Calculated properties

Calculations on Ga₂AlNAs₂ (I4̄m2, no. 119) (at 5 GPa) with SOGGA11 yield an atomic volume of 17.5 Å^3/atom. With DFT-PBEsol, we obtain for intermetallic BaSrCuGa (R3m, no. 160) an atomic volume of 33.9 Å^3/atom. Calculations on Ca₂MgPAs (Cmc2₁, no. 36) with optB88-vdW yield an atomic volume of 24.6 Å^3/atom. With EAM (force field), we obtain for intermetallic Ti₄MoCo₃ (P4/mmm, no. 123) an atomic volume of 14.9 Å^3/atom. With HSE03, we obtain for LiNbOsGe (lithium niobium osmium germanide) (F4̄3m, no. 216) an atomic volume of 14.2 Å^3/atom. Calculations on La₃CuSnSe₇ (lanthanum copper tin selenide) (P6₃, no. 173) (+2.4% (0001) biaxial strain) with MACE-MPA-0 (machine-learned potential) yield an atomic volume of 27.4 Å^3/atom. With r2SCAN+D3(BJ), we obtain for Nb₃WO₈ (niobium tungsten oxide) (R3m, no. 160) an atomic volume of 12.0 Å^3/atom. With DFT-PBEsol, we obtain for Mg3Hg2ZnSe6 (P3m1) an atomic volume of 26.4 Å^3/atom. With r2SCAN+rVV10, we obtain for intermetallic Mn₄GaAl (Cmmm, no. 65) (-3.6% (001) biaxial strain) an atomic volume of 10.7 Å^3/atom. With r2SCAN+SOC, we obtain for SrLaAuS₃ (strontium lanthanum gold sulfide) (Cmcm, no. 63) an atomic volume of 24.7 Å^3/atom. With DFT-r2SCAN, we obtain for NaZn2GaO4 (I-42m) an atomic volume of 12.2 Å^3/atom. Calculations on intermetallic AlNiCu (Imma, no. 74) with DFT-r2SCAN yield an atomic volume of 12.3 Å^3/atom. Calculations on HgBe3S2Se2 (Cmm2) with MACE-MPA-0 (machine-learned potential) yield an atomic volume of 18.9 Å^3/atom. Calculations on WTi₃Si₃Ge (Pm, no. 6) with DFT-r2SCAN yield an atomic volume of 15.0 Å^3/atom. Calculations on molybdenum diboride (I4₁/amd, no. 141) with LAK yield an atomic volume of 8.8 Å^3/atom. In the lab, MoB2 (P6/mmm) shows a volume of 8.27 Å³/atom (diffraction). With DFT-r2SCAN, we obtain for intermetallic YPdZn₄ (R3m, no. 160) an atomic volume of 16.6 Å^3/atom. With DFT (LDA), we obtain for intermetallic Sc₂AgSn (Fm3̄m, no. 225) an atomic volume of 19.7 Å^3/atom. With DFT-HSE06, we obtain for Be₅STe₄ (R3m, no. 160) (+2% (101̄0) biaxial strain) an atomic volume of 21.3 Å^3/atom. Calculations on Cu2OSe (I-42d) with DFT-PBEsol yield an atomic volume of 14.7 Å^3/atom. Calculations on intermetallic TaAu₃ (P6₃/mmc, no. 194) with LAK yield an atomic volume of 18.5 Å^3/atom. Calculations on LaOsSi₃ (lanthanum osmium silicide) (I4mm, no. 107) with LAK yield an atomic volume of 18.5 Å^3/atom. With r2SCAN+D3(BJ)-ATM, we obtain for YHfTaO₆ (yttrium hafnium tantalum oxide) (P4₂nm, no. 102) an atomic volume of 12.9 Å^3/atom. Calculations on Mg₃CdO₄ (magnesium cadmium oxide) (C2/m, no. 12) with DFT (LDA) yield an atomic volume of 10.2 Å^3/atom. With vdW-DF3-opt2, we obtain for intermetallic Nb₂Co (I4/mcm, no. 140) (+3% (110) biaxial strain) an atomic volume of 15.6 Å^3/atom. Calculations on CaCu₂AlS₄ (calcium copper aluminum sulfide) (I4̄2m, no. 121) with DFT-r2SCAN yield an atomic volume of 18.8 Å^3/atom. Calculations on intermetallic TaW₄ (R3̄m, no. 166) with EAM (force field) yield an atomic volume of 16.2 Å^3/atom. With DFT-HSE06, we obtain for intermetallic Sc₂Ru₃Ir (R3̄m, no. 166) an atomic volume of 16.1 Å^3/atom. With r2SCAN-L, we obtain for intermetallic Nb₅Ir (Cmmm, no. 65) an atomic volume of 17.4 Å^3/atom. Calculations on Pb₂GeSn (R3̄m, no. 166) with DFT-PBEsol yield an atomic volume of 34.8 Å^3/atom. Calculations on Ga3PAs2 (I4/mmm) with DFT-r2SCAN yield an atomic volume of 18.2 Å^3/atom. Calculations on Cd₂ZnSe₃ (cadmium zinc selenide) (Cm, no. 8) with Stillinger-Weber (force field) yield an atomic volume of 25.9 Å^3/atom. With DFT-PBEsol, we obtain for intermetallic NbVW₂ (Cmmm, no. 65) an atomic volume of 15.4 Å^3/atom.